Calculated properties

At the DFT (PBE) level, CuPt-ordered InGaAs$_{2}$ in R3m shows an E$_{f}$ of -0.28 eV/atom.
At the WC level, WCu5 in P6322 (at 6 GPa) shows a mean atomic volume of 12.0 Å^3/atom.
According to DFT (LDA), Hf$_{2}$ZrTiO$_{8}$ in P$\bar{4}$2m has a mean atomic volume of 10.4 Å^3/atom.
In the lab, unstrained InP (zinc blende (B3), F-43m) shows a highest zone-centre phonon of 306.9 cm⁻¹ (confocal micro-Raman). According to DFT (PBE), ZB indium monophosphide (under uniaxial strain of -0.5% in the [110] direction) (remark: without LO-TO splitting) has a maximum zone-center phonon frequency (no LO-TO splitting) of 292 cm-1.
According to PET-OMAD-S+D3(BJ) (machine-learned potential), Si2GeO6 in C222 has a mean atomic volume of 14.5 Å^3/atom.
According to DFT (r2SCAN), chalcopyrite lithium indium disulfide has an E$_{f}$ of -1.15 eV/atom.
At the HSE06@PBE level, a 2D sheet of Cd$_{3}$ZnCl$_{8}$ shows a calculated bandgap of 5.64 eV.
According to DFT (PBE), Al3P2As in Pmm2 (+2.4% shear strain between [001] and [100]) (remark: without LO-TO splitting) has a maximum zone-center phonon frequency (no LO-TO splitting) of 439 cm-1.
At the DFT (PBEsol) level, KMgNiO$_{6}$I in P312 shows a calculated bandgap of 1.22 eV.
According to DFT (r2SCAN), Zr2SiGeO8 in Pmmm (-1.5% biaxial strain in the (010) plane) has an electron effective mass m* of 0.56 m₀.
At the DFT (PBE) level, Pb$_{2}$In$_{2}$O$_{5}$ in Ima2 shows a mean atomic volume of 16.9 Å^3/atom.
According to DFT (PBEsol), MgZnO$_{2}$ in P3m1 ((0001) biaxial strain, ε = -1.5%) has an out-of-plane strain ε$_{⊥}$ for the (0001) orientation of 1.651 %.
According to LAK, IrWO$_{4}$ in Cmmm (external pressure of 5 GPa) has a density of states within about 0.2 eV of the Fermi energy of 0.220 states/eV per atom.
According to DFT (r2SCAN), stumpflite (PtSb) ((0001) biaxial strain, ε = -2%) has a density of states within about 0.2 eV of the Fermi energy of 0.433 states/eV per atom, a ⟨v$_{F}$⟩ of 7.275 10⁵ m/s and a mean in-plane normal stress in the tension-positive convention of -3.660 GPa.
According to SevenNet-0 (machine-learned potential), ThSbSe in P4/nmm has a compression modulus of 72 GPa.
According to PET-OMAD-S (machine-learned potential), SrHfRu$_{2}$Ge$_{2}$ in Pmn2$_{1}$ (under uniaxial strain of +1% in the [010] direction) has a mean atomic volume of 18.4 Å^3/atom.